Computed values

Compound; Space group; Case; Functional; Theoretical bandgap energy [eV]; experimental value
trigonal TaMo2WCN3; P3m1, trigonal; -; PBE; 0.00; -
monoclinic SnSi3; Cm, monoclinic; -; HSE06; 0.72; -
monoclinic La2OSe2; P21/c, monoclinic; -; HSE06; 3.00; -
rhombohedral GaAl3O6; R-3, rhombohedral; -; HSE06@PBE; 6.37; GaAl3O6 (alloy, R-3c): band gap = 7.88 eV (film, XPS energy-loss onset)
BiAs; R3m; -; PBE; 0.00; -
rhombohedral GaInO3; R3c, rhombohedral; -; WC; 1.61; GaInO3 (β-Ga2O3 type, C2/m): band gap = 3.3 eV (approximate)
tetragonal SnGeO4; I41md, tetragonal; (110)-oriented surface, 4.6 Å thick layer; HSE06@PBE; 3.67; -
3R-niobium(IV) sulfide; R3m, rhombohedral; -; PBEsol; 0.00; NbS2 (phase not stated): band gap = 0 eV (a metal, no gap)
cubic Ag2O; Pn-3m; (111) surface, 8.1 Å film; LDA; 0.53; bulk Ag2O (Pn-3m): band gap = 1.46 eV
cubic Ga4SbAs3; P-43m, cubic; -; optB88-vdW; 0.00; GaAs0.75Sb0.25 (alloy, F-43m): band gap = 1.08 eV (film, 300 K, photoemission)
beta-trisilicon tetranitride; -; -; HSE06@PBE; 5.72; Si3N4 (cubic spinel, Fd-3m): band gap = 4.8 eV (powder, soft X-ray absorption and emission spectroscopy)
tetragonal WRuO4; P-421m, tetragonal; (001)-oriented surface, 17.0 Å thick layer; r²SCAN; 0.28; -
hexagonal gold monosulfide; P63mc, hexagonal; (10-10)-oriented surface, 13.2 Å thick layer; LDA; 0.00; -
monoclinic Ge5SSe2Te2; Cm, monoclinic; (010)-oriented surface, 4.0 Å thick layer; PBEsol; 1.32; -
monoclinic BiPTa2O4S4; Cm, monoclinic; sheet, 1-layer-thick film; HSE06; 3.26; -
tetragonal Al2AsP; P-4m2, tetragonal; -; HSE06; 1.88; -
hexagonal WMoS4; P-6m2, hexagonal; -; HSE06; 1.35; WMoS4 (alloy, P63/mmc): band gap = 1.4 eV (photoluminescence at ambient conditions)
monoclinic Sc2In2AlN5; C2/m, monoclinic; -; PBE; 1.55; -
Hf3ZrS8; -; sheet; PBE0@PBE; 2.88; -
monoclinic Si2GeN4; P21/m, monoclinic; -; HSE06; 5.22; -
monoclinic SnGeS3; P21/c, monoclinic; -; optB88-vdW; 1.21; band gap = 2.23 eV
MgCdGa4O8; F-43m; -; PBEsol; 2.29; -
Ga3PAsSb; Cm; (010) surface, 8.1 Å film; PBE0@PBE; 2.22; -
monoclinic KO3Cl; -; (010)-oriented surface, 11.2 Å thick layer; HSE06@PBE; 6.90; bulk KO3Cl (P21/m): band gap = 8.0 eV (reflection and photoemission yield spectra)
trigonal yttrium monobromide; P-3m1, trigonal; -; r²SCAN+D3(BJ); 0.00; -
α-quartz germanium(IV) oxide; -; -; HSE03; 4.80; band gap = 6.6 eV (hexagonal, quartz type)
In4TeSeS2; Pm; sheet, 1 layer; HSE06@PBE; 1.88; -
orthorhombic TiGeO4; Cmmm, orthorhombic; -; B3LYP; 3.21; -
orthorhombic diantimony triselenide; Pnma, orthorhombic; sheet, 2 monolayers; HSE06+D3(BJ); 1.21; bulk Sb2Se3 (Pnma): band gap = 1.15 eV
tetragonal SiGeO4; P-421m, tetragonal; -; HSE06@PBE; 4.55; -
MnFePdSi; -; (110) film, roughly 8 angstroms thick; PBEsol; 0.00; -
kyawthuite (bismuth antimonate); -; -; HSE03; 3.70; -